ordered In0.25Al0.75Se (P63mc, no. 186), at the lattice parameters of InAl3Te4
functional: HSE06+D3(BJ)
remark: without LO-TO splitting
highest Γ-point phonon frequency: 430 cm⁻¹

Na2AcLuSe4 (P2/m, no. 10)
functional: GGA-PBEsol
remark: without LO-TO splitting
highest Γ-point phonon frequency: 179 cm⁻¹

RuPt (P4/mmm, no. 123), +4.5% shear deformation between [100] and [001]
functional: r²SCAN
remark: without LO-TO splitting
highest Γ-point phonon frequency: 217 cm⁻¹

kesterite Cu2ZnSnSe4, [001] axis strained uniaxially by -3%
functional: GGA-PBEsol
remark: without LO-TO splitting
highest Γ-point phonon frequency: 222 cm⁻¹
lab value: unstrained Cu2ZnSnSe4 (I-4): highest zone-centre phonon = 236 cm⁻¹ (powder, Raman)

Ni3In (P63/mmc), +4.5% biaxial strain in the (11-20) plane
functional: HSE
remark: doubtful; without LO-TO splitting
highest Γ-point phonon frequency: 252 cm⁻¹

rutile GeO2, +1.5% shear deformation between [001] and [100]
functional: MACE-MPA-0 (machine-learned potential)
remark: without LO-TO splitting
highest Γ-point phonon frequency: 775 cm⁻¹
lab value: unstrained GeO2 (rutile-type, P42/mnm): highest zone-centre phonon = 873 cm⁻¹ (300 K, micro-Raman spectroscopy)

Cd2Zn2TeS3 (Cm, no. 8)
functional: SevenNet-0 (machine-learned potential)
remark: without LO-TO splitting
highest Γ-point phonon frequency: 255 cm⁻¹

Cs3KRb2Au3I3 (Cm, no. 8)
functional: r²SCAN
remark: without LO-TO splitting
highest Γ-point phonon frequency: 97 cm⁻¹

MnCoNiTl (F-43m, no. 216)
functional: HSE
remark: without LO-TO splitting
highest Γ-point phonon frequency: 205 cm⁻¹

TaNb5S6 (P-31m, no. 162), under biaxial strain of +3% in the (0001) plane, other dimensions fixed
functional: GGA-PBEsol
remark: without LO-TO splitting
highest Γ-point phonon frequency: 359 cm⁻¹

Ga2Al3PSb4 (R3m, no. 160), +4.5% shear deformation between [0001] and [11-20]
functional: MACE-MPA-0 (machine-learned potential)
remark: without LO-TO splitting
highest Γ-point phonon frequency: 385 cm⁻¹

ordered In0.8Al0.2Sb (I-4m2, no. 119), +2.25% shear deformation between [110] and [001]
functional: PBEsol+D3(BJ)
remark: without LO-TO splitting
highest Γ-point phonon frequency: 315 cm⁻¹

PbBi2S4 (R-3m, no. 166)
functional: rVV10
remark: without LO-TO splitting
highest Γ-point phonon frequency: 243 cm⁻¹

NiAs-type BaO (P63/mmc, no. 194), [1-100] axis strained uniaxially by +1.2%
functional: r²SCAN
remark: without LO-TO splitting
highest Γ-point phonon frequency: 431 cm⁻¹
lab value: unstrained BaO (Fm-3m): highest zone-centre phonon = 146 cm⁻¹ (infrared TO mode)

CdP2O6 (P-31m, no. 162)
functional: PET-MAD-S 1.6 (machine-learned potential)
remark: without LO-TO splitting
highest Γ-point phonon frequency: 906 cm⁻¹

BaSiN2 (I-42d, no. 122), +2.4% (110) biaxial strain
functional: r²SCAN
remark: without LO-TO splitting
highest Γ-point phonon frequency: 986 cm⁻¹

ordered Sr2Sb0.5As0.5 (P4/mmm, no. 123)
functional: HSE12
remark: without LO-TO splitting
highest Γ-point phonon frequency: 143 cm⁻¹

HgZnSSe (R3m, no. 160), -0.5% (0001) biaxial strain
functional: r²SCAN
remark: without LO-TO splitting
highest Γ-point phonon frequency: 295 cm⁻¹

YNi4Si (Cmmm, no. 65)
functional: r²SCAN
remark: without LO-TO splitting
highest Γ-point phonon frequency: 388 cm⁻¹

3R-TaS2, under biaxial strain of +2% in the (0001) plane, other dimensions fixed
functional: rev-vdW-DF2
remark: without LO-TO splitting
highest Γ-point phonon frequency: 394 cm⁻¹
lab value: unstrained TaS2 (2H, P63/mmc): highest zone-centre phonon = 404 cm⁻¹ (single crystal, 300 K, Raman spectroscopy)

K2NiF4-type Ca2SiO4, [110] axis strained uniaxially by +0.8%
functional: r²SCAN+D4
remark: without LO-TO splitting
highest Γ-point phonon frequency: 742 cm⁻¹

rhombohedral CuFeO2
functional: HISS
remark: without LO-TO splitting
highest Γ-point phonon frequency: 732 cm⁻¹
lab value: highest zone-centre phonon = 692.3 cm⁻¹ (rhombohedral delafossite, single crystal, Raman spectroscopy)

YRhBC (P4/nmm, no. 129)
functional: GGA-PBEsol
remark: without LO-TO splitting
highest Γ-point phonon frequency: 1080 cm⁻¹

AuCuS (Cmcm, no. 63)
functional: MACE-MPA-0 (machine-learned potential)
remark: without LO-TO splitting
highest Γ-point phonon frequency: 332 cm⁻¹

Cd3SnS4 (P4/mmm)
functional: GGA-PBEsol
remark: without LO-TO splitting
highest Γ-point phonon frequency: 256 cm⁻¹

CSe2 (Cmce, no. 64)
functional: HSE06+D3
remark: without LO-TO splitting
highest Γ-point phonon frequency: 1336 cm⁻¹

CdHfAs2 (R-3m, no. 166), at the lattice parameters of MgHfAs2
functional: r²SCAN
remark: without LO-TO splitting
highest Γ-point phonon frequency: 212 cm⁻¹

ordered GaP0.8Sb0.2 (Cm, no. 8)
functional: GFN1-xTB (tight binding)
remark: without LO-TO splitting
highest Γ-point phonon frequency: 334 cm⁻¹

CaIr2SiGe (I4mm, no. 107), under biaxial strain of +2% in the (100) plane, other dimensions fixed
functional: HSE
remark: without LO-TO splitting
highest Γ-point phonon frequency: 383 cm⁻¹

damiaoite (PtIn2), [110] axis strained uniaxially by +1.5%
functional: HSE
remark: without LO-TO splitting
highest Γ-point phonon frequency: 139 cm⁻¹

Ta3W2V (P4/mmm, no. 123)
functional: GGA-PBEsol
remark: without LO-TO splitting
highest Γ-point phonon frequency: 240 cm⁻¹

Na2AgBi (Cmcm, no. 63)
functional: PET-OMAD-S+D3(BJ) (machine-learned potential)
remark: without LO-TO splitting
highest Γ-point phonon frequency: 209 cm⁻¹